Simulation summary

Calculations on lead zirconium titanium oxide (Pb2ZrTiO6) (space group Pmm2) (-1% biaxial strain in the (001) plane) with SCAN yield a volume of 13.7 Å³/atom.
With WC, we obtain for In2Al2NAs3 (space group Pm) (-1.2% uniaxial strain along [100]) a volume of 21.5 Å³/atom.
With MACE-MPA-0 (machine-learned potential), we obtain for magnesium zinc oxide (MgZnO2) (space group P3m1) (+3% uniaxial strain along [11-20]) a volume of 12.4 Å³/atom.
Calculations on ω-Zr (space group P6/mmm) with SCAN yield a volume of 23.0 Å³/atom. Experimentally, Zr (Im-3m) has a volume of 23.72 Å³/atom (diffraction).
With PBE, we obtain for Al4PAs3 (space group Amm2) a volume of 22.9 Å³/atom.
With PBE, we obtain for isoferroplatinum (Pt3Fe) (remark: not the ground state) a volume of 15.0 Å³/atom. When it is measured, the volume is 14.42 Å³/atom (diffraction).
With MACE-MPA-0 (machine-learned potential), we obtain for WAg (space group Pm-3m) (at 2 GPa) a volume of 16.5 Å³/atom.
With PBE, we obtain for CuAu-type NiPt a volume of 13.5 Å³/atom.
Calculations on LiMg2Ag (space group Fm-3m) with PW91 yield a volume of 18.6 Å³/atom.
Calculations on rock-salt PbTe (space group Fm-3m) (at 1 GPa) with PET-OMAD-S (machine-learned potential) yield a volume of 32.7 Å³/atom. Measurements on PbTe (Fm-3m) at ambient pressure find a volume of 29.18 Å³/atom (diffraction).
With PET-OMat-S+D3(BJ) (machine-learned potential), we obtain for In2Ga2SSe3 (space group P3m1) (+4.5% biaxial strain in the (0001) plane) a volume of 27.8 Å³/atom.
Calculations on Ru3PtPdNi intermetallic (space group Pmm2) with CHGNet 0.3.0 (machine-learned potential) yield a volume of 14.0 Å³/atom.